Simulation summary

According to PBEsol, Reuss's bound at 300 K, tetragonal Tl2PbSb (P4/nmm) has a PBEsol-calculated K_Reuss at room temperature of 34.1 GPa.

At the r2SCAN, from the optical spectrum level, tetragonal Li4Bi2Te (I4/mmm) shows an ω_p,intra of 5.03 eV.

According to r2SCAN+rVV10, monoclinic NaPb2SbTe4 (C2/m) has a static dielectric constant κ of 335.

According to HSE06, MoSb2O6 (Fmm2) has a calculated energy band gap of 3.0 eV.

At the r²SCAN level, hexagonal KSe (dipotassium diselenide) (P-62m) shows an E_f of -1.1 eV per atom.

According to r²SCAN, trigonal Ca3CCl (P3m1) has an E_f of -0.6 eV per atom.

At the r²SCAN level, trigonal Rb6Na2Sb2S9 (P-3m1) shows an ion-clamped dielectric constant (r²SCAN) of 2.89.

According to Boltzmann equation in PBEsol, tetragonal SrZnPF (P4/nmm) has a directionally averaged lattice thermal conductivity κ_l at room temperature from the phonon BTE with PBEsol force constants of 5.78 W/m·K.

According to self-consistent phonons (a learned potential corrected by r2SCAN, on DFT's structure as the potential relaxed it when warm), orthorhombic inverse perovskite Ca3SiO (Pnma) has a V(300 K) from SCPH with an ML potential corrected to r²SCAN of 21.04 Å³/atom and an anharmonicity measure σ at room temperature from SCPH with an r2SCAN-corrected potential of 0.23. In the lab, it shows a volume of 20.98 Å³/atom (diffraction).

At the r²SCAN level, orthorhombic RbSbClF5 (Cmcm) shows a highest Γ-point phonon frequency without LO–TO splitting of 654 cm-1, a Raman shift of the strongest line from 120 to 400 cm⁻¹ of 366 cm-1, a Raman efficiency of the most intense line between 120 and 400 cm⁻¹ of 39.8 10⁻⁹ per cm and steradian, a total Raman efficiency S_tot in the 120–400 cm⁻¹ window without LO lines of 81.8 10⁻⁹ per cm and steradian and a Raman area ratio A_peak/A_total (strongest peak within 120–400 cm⁻¹ over full spectrum) of 26 %.

At the r2SCAN+rVV10 level, monoclinic CsSiH3 (P21/m) shows an atomic volume of 20 Å³/atom.

According to r2SCAN+rVV10, Y2NiSb4 (P-4m2) has an atomic volume of 25 Å³/atom.

At the r2SCAN+D4 level, tetragonal ScPS4 (scandium thiophosphate) (P4/nbm) shows a ρ of 2.70 g/cm³ and a formation energy ΔE_cp relative to the most competing phases of 169 meV atom⁻¹.

According to r²SCAN, tetragonal Sr2BeWN4 (I-4) has a net magnetization of 0.0 μ_B/atom.

At the r2SCAN+rVV10 level, Cu3TaTe4 (P-43m) shows a conduction-band effective mass of 1.00 m_0.

According to HSE06, half-Heusler TaIrGe has a calculated energy band gap of 1.6 eV. When it is measured, the band gap is 1.64 eV (cubic half-Heusler (LiAlSi-type), ceramic, 300 K, UV-vis diffuse reflectance).